Calculated properties

[r²SCAN+U] rhombohedral MnReF₆ (R3̄): principal EFG component V_zz at the Mn site = -0.71 ×10²¹ V/m², quadrupole asymmetry parameter for manganese = 0.00, size of the Mn NMR quadrupolar coupling C_Q = 5.63 MHz, highest pure quadrupole resonance frequency of manganese = 1.69 MHz, principal EFG component V_zz at the Re site = -1.79 ×10²¹ V/m², quadrupole asymmetry parameter for rhenium = 0.00
[r²SCAN] monoclinic Zn₂In₂F₇ (C2/m): elastic stiffness C46 = 2.6 GPa
[r²SCAN] monoclinic Pu₂MnSi₂ (C2/m): Pu 6d partial density of states at the Fermi level per eV per Pu atom = 0.30, Pu 5f partial density of states at the Fermi level per eV per Pu atom = 1.25, Mn 3d partial density of states at the Fermi level per eV per Mn atom = 0.29, Si 3p partial density of states at the Fermi level per eV per Si atom = 0.19
[r²SCAN] orthorhombic La₂CuAu (Pmc2₁): unscreened free-carrier plasma energy ħω_p = 2.49 eV, smallest principal Drude plasma energy ħω_p = 2.22 eV, energy of the lowest-lying plasmon = 11.20 eV, plasmonic quality factor −ε_1/ε_2 at 633 nm = 0.65, fraction of incident sunlight absorbed by an opaque specimen = 38 %, light transmittance τ_v of a 10 nm layer = 37 %
[r²SCAN] hexagonal SmCrGe₃ (P6₃/mmc): total moment (4f moments not included) = 0.00 μB per formula unit
[r²SCAN] alpha-Y₂TiO₅: hole effective mass along the c axis = 1.4 m_0, m_h* (∥ b) = 1.4 m_0
[r²SCAN] Pt5AuZn4 (P4/mmm): lightness in the CIE L*a*b* color space = 81, CIELAB red-green coordinate a* = 0.00, colour coordinate b* = 6, C*_ab = 6
[HSE06] Sm(IO3)3 (P21/c) (remark: 4f levels left out): theoretical min. direct gap = 5.04 eV, theoretical band-gap energy (incl. SOC) = 4.95 eV, theoretical lowest direct energy gap with spin–orbit effects = 4.99 eV
[r²SCAN] hexagonal Ti₃Se₄ (P6₃/m): elastic stiffness C11 = 99.5 GPa, elastic stiffness C12 = 32.6 GPa, elastic stiffness C13 = 33.6 GPa, elastic stiffness C33 = 110 GPa, elastic stiffness C44 = 53.9 GPa
[r²SCAN] monoclinic CrFe₃Rh₆ (P2₁/m): Cr 3d orbital occupancy per atom = 4.9, occupied Cr 3d band center relative to the Fermi level = -2.36 eV, Fe 3d orbital occupancy per atom = 6.4, occupied Fe 3d band center relative to the Fermi level = -3.47 eV, Rh 4d orbital occupancy per atom = 8.3, occupied Rh 4d band center relative to the Fermi level = -2.83 eV
[HSE06] CsYbI3 (Pnma): theoretical VBM–CBM gap = 3.51 eV
[r²SCAN+rVV10] monoclinic chromium antimony triselenide (CrSbSe₃) (P2₁/m): volume magnetization μ_0M = 0.29 T [experiment: CrSbSe3 (Pnma): saturation moment per atom 0.6 μB (polycrystal, saturation magnetisation by VSM at 1.8 K)]
[r²SCAN] hexagonal Y₃NiIn₃Ga₂ (P6̄2m): reflectance (λ = 450 nm) = 47 %, reflectance (λ = 550 nm) = 47 %, reflectance (λ = 633 nm) = 58 %, reflectance (λ = 650 nm) = 57 %
[r²SCAN] L12 VRh₃: lightness in the CIE L*a*b* color space = 91, CIELAB red-green coordinate a* = -3, colour coordinate b* = 2, C*_ab = 4
[r²SCAN] tetragonal strontium selenate (SrSeO₄) (I4₁/amd): K_0 = 66 GPa
[r²SCAN] PdTe2 (Pa-3): Pd 4d orbital occupancy per atom = 9.2, occupied Pd 4d band center relative to the Fermi level = -3.60 eV, Te 5s orbital occupancy per atom = 1.9, occupied Te 5s band center relative to the Fermi level = -11.96 eV, Te 5p orbital occupancy per atom = 4.1, occupied Te 5p band center relative to the Fermi level = -3.82 eV
[r²SCAN] tetragonal ordered Cs₀.₈K₀.₂F (I4/m): energy above hull (E_hull) = 17 meV/atom, E_coh = 3.65 eV/atom, theoretical density = 4.34 g cm⁻³
[r²SCAN] tetragonal Ni₂PdPt (P4/mmm): distance between the nearest nickel and palladium atoms = 2.61 Å, distance between the nearest nickel and platinum atoms = 2.61 Å
[r²SCAN+rVV10] orthorhombic LiBiO₂ (Ibam): size of the Bi NMR quadrupolar coupling C_Q = 734 MHz, highest pure quadrupole resonance frequency of bismuth = 115 MHz
[r²SCAN] monoclinic Ta₂NiSi₂ (C2/m): density of states at the Fermi level with spin-orbit coupling = 0.11 per eV per atom, cohesive energy with SOC = 6.44 eV/atom
[r²SCAN+U shifted to the HSE06 gap] monoclinic AgNiCl₂F₃ (C2/c): refractive index at 589 nm at 40° to the c axis = 1.87, refractive index along the b axis at 589 nm = 3.04, index of refraction at 27° to the a-axis for a wavelength of 589 nm = 3.21
[HSE06] hexagonal Cs₃V₂Br₉ (P6₃/mmc): theoretical min. direct gap = 2.43 eV
[r²SCAN] orthorhombic Pd₆Au₅Ga (Immm): reflectance (λ = 450 nm) = 54 %, reflectance (λ = 550 nm) = 60 %, reflectance (λ = 633 nm) = 63 %, reflectance (λ = 650 nm) = 64 %
[r²SCAN] monoclinic Ta₄W₅Mo₄ (C2/m): shortest W–W bond length = 2.71 Å, distance between the nearest tantalum and molybdenum atoms = 2.72 Å, distance between the nearest tungsten and molybdenum atoms = 2.75 Å
[r²SCAN+U+rVV10] monoclinic HgVBr₂ (P2/c): size of the Br NMR quadrupolar coupling C_Q = 6.33 MHz, highest pure quadrupole resonance frequency of bromine = 3.62 MHz
[r²SCAN+SOC] wurtzite-stannite Cu₂CdSiSe₄: E_g (r2SCAN+SOC) = 0.78 eV
[r²SCAN+rVV10] monoclinic Cs₃TiTe₃ (C2/m): principal EFG component V_zz at the Ti site = 5.86 ×10²¹ V/m², quadrupole asymmetry parameter for titanium = 0.83, size of the Ti NMR quadrupolar coupling C_Q = 35.0 MHz, highest pure quadrupole resonance frequency of titanium = 6.95 MHz
[r²SCAN] tetragonal Y₃ZrCu₄ (P4/mmm): Zr magnetic moment = 0.17 μ_B
[r²SCAN] B2 YMg: rigidity modulus = 25.6 GPa, E = 64.3 GPa, Poisson ratio = 0.26, theoretical density = 3.39 g cm⁻³, B = 44.2 GPa, universal anisotropy = 2.6 [experiment: shear modulus 26.8 GPa (Voigt average from measured stiffnesses), bulk modulus 42 GPa (Voigt average from measured stiffnesses)]
[r²SCAN+U] orthorhombic ScVF₇ (Cmcm): Sc 3d orbital occupancy per atom = 0.9, band center ε_3d − E_VBM of occupied Sc states = -4.68 eV, V 3d orbital occupancy per atom = 2.7, band center ε_3d − E_VBM of occupied V states = -3.99 eV, F 2p orbital occupancy per atom = 5.5, band center ε_2p − E_VBM of occupied F states = -3.87 eV
[r²SCAN] orthorhombic Ti₄Ir₃Pd (Pmma): ⟨ε_2^inter⟩ (800–2500 nm) = 44
[r²SCAN+rVV10] orthorhombic K₂Mg₃SiAs₄ (C222): conduction-band density-of-states effective mass = 0.83 m_0, effective density of states for electrons at T = 300 K = 1.9e+19 cm^-3, energy difference between the first and second conduction bands = 0.76 eV, effective mass of a hole (m*_h) = 0.73 m_0, m*_DOS,h = 1.2 m_0, VB effective density of states at 300 K = 3.5e+19 cm^-3